## tetragonal TaSbO$_{5}$ (#107), 10 GPa
LAK results
calculated E$_{g}$: 2.3 eV

## rhombohedral W$_{2}$Co$_{3}$Ag (#166)
revTPSS results
electronic DOS in a window of about ±0.2 eV centered on the Fermi energy: 1.213 states/eV per atom
electron spin polarization in an energy window around E$_{F}$: -20.58 %
maximum site-projected spin moment: 1.601 μB

## monoclinic ordered Ge$_{0.5}$Si$_{0.5}$O$_{2}$ (#5), (001) plane strained biaxially by -2.4%
DFT-PBE results
remark: doubtful
hole effective mass m$_{h}$* harmonically averaged over directions: 3.622 m₀

## Al2AsSb (P3m1)
DFT-PBEsol results
volume per atom: 26 Å³/atom

## monoclinic ordered Sc$_{0.375}$In$_{0.25}$Al$_{0.375}$N (#8)
PET-OMat-S (machine-learned potential) results
lowest zone-center optical phonon frequency (negative if imaginary): -182.9 cm-1

## orthorhombic MgZrTiO$_{5}$ (#38), shear strain of +1.5% between the [100] and [010] directions
DFT-r2SCAN results
remark: doubtful
effective mass of electrons: 2.94 m₀

## rhombohedral Cs$_{6}$OCl$_{4}$ (#167), ε = +2% along [0001], all other strain components zero
DFT-PBEsol results
remark: doubtful
hole effective mass m$_{h}$* harmonically averaged over directions: 5.470 m₀

## anatase-type SnO$_{2}$
DFT-PBE results
remark: doubtful
average nearest-neighbor distance: 2.087 angstrom
length of lattice vector c: 10.38 angstrom

## Pr2TiAlO6 (R-3)
LAK results
maximum site-projected spin moment: 2.150 μB

## rhombohedral LaLuAl$_{2}$O$_{6}$ (#155), (0001) plane strained biaxially by +2.4%
DFT-PBE results
effective mass of electrons: 2.43 m₀

## tetragonal HfSiC$_{2}$ (#115)
RPBE results
volume per atom: 14 Å³/atom

## 2H-CuInO2 (P63/mmc), +0.8% biaxial strain in the (11-20) plane
DFT-PBEsol results
volume per atom: 14 Å³/atom
experiment: unstrained CuInO2 (R-3m): volume = 13.60 Å³/atom (diffraction)

## trigonal ordered In$_{0.5}$Al$_{0.5}$P (#156), uniaxial strain ∥ [1$\bar{1}$00]: +2%
SevenNet-l3i5 (machine-learned potential) results
strain-induced change in total energy: 2.786 meV atom⁻¹
σ (uniaxial, tension positive): 1.938 GPa

## rhombohedral Fe$_{3}$Pb$_{2}$ (#166)
DFT-PBEsol results
volume per atom: 17 Å³/atom

## hexagonal BN
HSE06@PBE results
calculated E$_{g}$: 4.8 eV
experiment: band gap = 5.95 eV (hexagonal)

## trigonal AuBNI (#156)
rev-vdW-DF2 results
formation energy: 0.7 eV per atom

## trigonal ordered GaTe$_{0.5}$Se$_{0.5}$ (#156), 8 GPa
MACE-MPA-0+D3(BJ) (machine-learned potential) results
volume per atom: 23 Å³/atom

## rhombohedral graphite (C) (#166), (0001) plane strained biaxially by -2%
GFN1-xTB (tight binding) results
volume per atom: 8 Å³/atom
experiment: unstrained C (R-3m): volume = 8.74 Å³/atom (diffraction)

## B2 MnRh
PET-OMat-S (machine-learned potential) results
remark: without LO-TO splitting
highest-frequency Γ mode without LO–TO splitting: 217 cm-1

## Sn3Se2O4 (C2)
MACE-MPA-0 (machine-learned potential) results
lowest zone-center optical phonon frequency (negative if imaginary): -45.16 cm-1

## orthorhombic ordered Zr$_{0.5}$Ti$_{0.5}$H (#47)
DFT-r2SCAN results
electronic DOS in a window of about ±0.2 eV centered on the Fermi energy: 0.466 states/eV per atom
⟨v$_{F}$⟩: 3.303 10⁵ m/s

## WMoSTe3 (P3m1)
GW (G0W0 from PBE) results
calculated direct band gap: 1.028 eV

## orthorhombic HfSi$_{2}$N$_{4}$ (#74), same cell size and shape as GeSi$_{2}$N$_{4}$
DFT-r2SCAN results
effective mass of electrons: 0.37 m₀

## L12 Fe$_{3}$Ni
SCAN results
remark: doubtful: it includes the strain energy of another functional's geometry
formation energy: 0.0 eV per atom

## tetragonal Sr$_{2}$ZrSnO$_{6}$ (#99)
rigid-ion Morse (force field) results
volume per atom: 14 Å³/atom

## zinc-blende InP (F-43m), -1.5% uniaxial strain along [110]
optB88-vdW results
lowest zone-center optical phonon frequency (negative if imaginary): 286.9 cm-1

## monoclinic GeZr$_{2}$O$_{6}$ (#5)
PW91 results
calculated E$_{g}$: 4.5 eV

## monoclinic ordered Mg$_{0.5}$Cd$_{0.5}$ZnSiO$_{4}$ (#5), (010) plane strained biaxially by -1.5%
DFT-r2SCAN results
calculated E$_{g}$: 3.2 eV

## CoRu (P4/mmm)
DFT-r2SCAN results
remark: doubtful
volume per atom: 12 Å³/atom

## Nb2VRe (P2/m), +1% uniaxial strain along [010]
DFT-PBEsol results
longest center-to-vertex distance in the Re coordination polyhedron: 2.740 angstrom
mean transverse normal strain: -0.350 %

## orthorhombic Ba$_{3}$MgSi$_{8}$ (#65)
DFT-PBEsol results
volume per atom: 23 Å³/atom

## orthorhombic TlBiMo$_{2}$O$_{6}$ (#25)
r2SCAN+rVV10 results
formation energy: -1.7 eV per atom